When brucite MgH2O2 (space group P-3m1) (+2% biaxial strain in the (0001) plane) is calculated with HSE06@PBE, the calculated minimum direct band gap is 6.189 eV.
We ran rSCAN on HfCo2Si2 (space group I4/mmm) and found that its E_f is -0.72 eV atom⁻¹.
When GaBPSb (space group P3m1) is calculated with DFT (PBEsol), the elastic modulus C13 is 26.49 GPa, the elastic modulus C33 is 235.0 GPa, the elastic modulus C44 is 47.36 GPa, the Poisson's ratio (Voigt–Reuss–Hill average) is 0.212, the Vickers hardness predicted by an empirical model is 9.839 GPa and the speed of sound (longitudinal, polycrystalline) is 5.915 km s⁻¹.
We ran LDA (VWN) on AlTi (space group P63/mmc) and found that its electronic DOS in a window of about ±0.2 eV centered on the Fermi energy is 1.191 states/eV per atom and its Fermi velocity averaged over the Fermi surface is 3.011 10⁵ m/s.
When bcc Rb (+1.6% biaxial strain in the (001) plane) is calculated with PBE+SOC, the cell volume per atom is 74.8 A^3/atom. As measured, unstrained Rb (Im-3m) has a volume of 88.37 Å³/atom (77 K, diffraction).
We ran DFT (PBEsol) on PbFCl-type BaFCl (at 3 GPa) and found that its cell volume per atom is 21.5 A^3/atom. In the lab, BaFCl (P4/nmm) at ambient pressure shows a volume of 23.25 Å³/atom (diffraction).
We ran DFT (PBEsol) on Pb3SnTe4 (space group Pm-3m) and found that its polycrystalline shear modulus in the Voigt-Reuss-Hill approximation is 28.24 GPa, its VRH Young's modulus is 70.36 GPa, its highest Gamma-point phonon wavenumber of the calculated cell is 86.56 cm-1, its mixing enthalpy with respect to Fm-3m PbTe and Fm-3m SnTe is 5.197 meV per atom, its Poisson's ratio (Voigt–Reuss–Hill average) is 0.246 and its speed of sound (longitudinal, polycrystalline) is 3.248 km s⁻¹.
We ran GFN1-xTB (tight binding) on SnSi3 (space group P-4m2) (-0.75% biaxial strain in the (001) plane) and found that its E(ε) − E(0) is 0.862 meV per atom and its mean biaxial stress (tension positive) is -0.754 GPa.